{"formula": "Sn2CaSrO6", "sg": "No. 26", "xc": "DFT-HSE06", "calculated Eg^dir [eV]": 3.924}
{"formula": "Cs5K3S2Se2", "sg": "Cm", "xc": "DFT-HSE06", "calculated Eg^dir [eV]": 2.871}
{"formula": "TlRbTeSe4", "sg": "No. 8", "case": "keeping the KTlTeSe4 lattice", "xc": "DFT-HSE06", "calculated Eg^dir [eV]": 1.550}
{"formula": "AlGa5In2As8", "sg": "No. 156", "case": "keeping the In2Ga5AlP8 lattice", "xc": "HISS+SOC", "calculated Eg^dir [eV]": 1.200}
{"formula": "CuPt-type GaInP2", "xc": "DD-RSH-CAM", "calculated Eg^dir [eV]": 1.458, "expt.": "band gap 1.8 eV (CuPt-ordered, 298 K, approximate, spontaneously ordered sample)"}
{"formula": "Ba2MgF6", "sg": "P-3m1", "xc": "mBEEF", "calculated Eg^dir [eV]": 8.519}
{"formula": "aluminum antimonate", "sg": "No. 13", "xc": "AM05", "calculated Eg^dir [eV]": 2.359}
{"formula": "B1 magnesium oxide", "case": "+2% uniaxial deformation along [001], cell otherwise fixed", "xc": "CAM-B3LYP", "calculated Eg^dir [eV]": 9.704, "expt.": "unstrained MgO (Fm-3m): band gap 7.8 eV"}
{"formula": "IrNaCs2Cl6", "sg": "No. 225", "xc": "rev-vdW-DF2", "calculated Eg^dir [eV]": 1.384}
{"formula": "InScY2N4", "sg": "No. 65", "case": "under an applied pressure of 5 GPa", "xc": "DD-RSH-CAM", "calculated Eg^dir [eV]": 1.907}
{"formula": "Ac2ZnO4", "sg": "No. 139", "xc": "DFT-HSE06", "calculated Eg^dir [eV]": 4.356, "GH [GPa]": 69.04, "VRH-averaged elastic modulus E [GPa]": 178.8, "single-crystal elastic constant C11 [GPa]": 243.1, "single-crystal elastic constant C12 [GPa]": 87.08, "single-crystal elastic constant C13 [GPa]": 101.3}
{"formula": "bcc sulfur hexafluoride", "sg": "No. 229", "xc": "r2SCAN+D3(BJ)", "calculated Eg^dir [eV]": 7.372}
{"formula": "In2O3", "sg": "Pbcn", "case": "+1.5% biaxial strain in the (010) plane", "xc": "GLLB-SC", "calculated Eg^dir [eV]": 2.636, "expt.": "unstrained In2O3 (bixbyite, Ia-3): optical gap 3.71 eV"}
{"formula": "lutetium niobate", "sg": "No. 63", "xc": "r2SCAN+D3(BJ)", "calculated Eg^dir [eV]": 4.760}
{"formula": "Ga3InP3As", "sg": "No. 160", "case": "ε_biax = -1.5% in the (0001) plane", "xc": "r2SCAN0", "calculated Eg^dir [eV]": 2.120}
{"formula": "Rb2KF3", "sg": "No. 139", "xc": "rSCAN", "calculated Eg^dir [eV]": 4.011}
{"formula": "ZnCd2Mg2Se5", "sg": "No. 119", "xc": "DFT-HSE06", "calculated Eg^dir [eV]": 2.322}
{"formula": "Ag2CdGeS4", "sg": "I-4", "xc": "HSEsol", "calculated Eg^dir [eV]": 1.831, "expt.": "Ag2CdGeS4 (orthorhombic, Pna2_1, Pna21): band gap 2.32 eV"}
{"formula": "wurtzite indium arsenide", "case": "biaxially strained by -4.5% in the (0001) plane, cell otherwise fixed", "xc": "DFT-HSE06", "calculated Eg^dir [eV]": 0.743, "expt.": "InAs (wurtzite, P63mc): band gap 0.48 eV (nanostructure, 10 K, polarized photocurrent spectroscopy)"}
{"formula": "BiSbSe2Te", "sg": "No. 11", "case": "under an applied pressure of 3 GPa", "xc": "HSE06+D3(BJ)", "calculated Eg^dir [eV]": 0.594, "expt.": "BiSbSe2Te (tetradymite solid solution, R-3m) at ambient pressure: band gap 0.3 eV (77 K, scanning tunneling spectroscopy)"}
{"formula": "Sn2GeSi", "sg": "P-6m2", "xc": "DFT-HSE06", "calculated Eg^dir [eV]": 0.398}
{"formula": "BiFr4AsSb4", "sg": "No. 42", "xc": "DFT-HSE06", "calculated Eg^dir [eV]": 0.750, "mh* (harmonic average over directions) [mₑ]": 0.475}
{"formula": "orthorhombic silicon disulfide", "case": "-1.5% uniaxial deformation along [100], cell otherwise fixed", "xc": "HSE06+D3", "calculated Eg^dir [eV]": 4.493, "strain energy [meV atom⁻¹]": 0.286, "longitudinal stress in uniaxial tension (+) or compression (−) [GPa]": -0.168}
{"formula": "Sr2CN2F2", "sg": "No. 164", "case": "[1-100] axis strained uniaxially by +1%", "xc": "DFT-HSE06", "calculated Eg^dir [eV]": 4.936, "strain energy [meV atom⁻¹]": 0.371, "longitudinal stress in uniaxial tension (+) or compression (−) [GPa]": 0.703}
{"formula": "GeSi7", "sg": "No. 6", "xc": "DFT-HSE06", "calculated Eg^dir [eV]": 0.972}
{"formula": "strontium telluride", "sg": "No. 194", "xc": "GW (G₀W₀@r2SCAN)", "calculated Eg^dir [eV]": 3.533, "expt.": "SrTe (Fm-3m): smallest direct gap 3.6 eV (optical spectroscopy)"}
{"formula": "AlB4N3P2", "sg": "No. 160", "case": "biaxially strained by -3% in the (0001) plane, cell otherwise fixed", "xc": "DFT-HSE06", "calculated Eg^dir [eV]": 2.137}
{"formula": "Cu2Sc2Sr3O5S2", "sg": "No. 139", "case": "keeping the Sr3Sc2Cu2O5Se2 lattice", "xc": "DFT-HSE06", "calculated Eg^dir [eV]": 2.723, "expt.": "unstrained Cu2Sc2Sr3O5S2 (I4/mmm): optical gap 3.1 eV (at an unstated temperature)"}
{"formula": "monoclinic GaTe", "sg": "C2/m", "case": "+4.5% uniaxial strain along [010], other dimensions held", "xc": "WC", "calculated Eg^dir [eV]": 0.645, "expt.": "unstrained GaTe (layered, C2/m): band gap 1.8 eV (0 K)"}
{"formula": "GaK4Br5", "sg": "No. 79", "xc": "DFT-r2SCAN", "calculated Eg^dir [eV]": 3.852}
{"formula": "SnZn2GeN4", "sg": "No. 82", "case": "[001] axis strained uniaxially by -0.5%", "xc": "mBJ", "calculated Eg^dir [eV]": 1.922}
{"formula": "Ba2TlIO6", "sg": "R-3", "xc": "RS-DDH", "calculated Eg^dir [eV]": 4.368}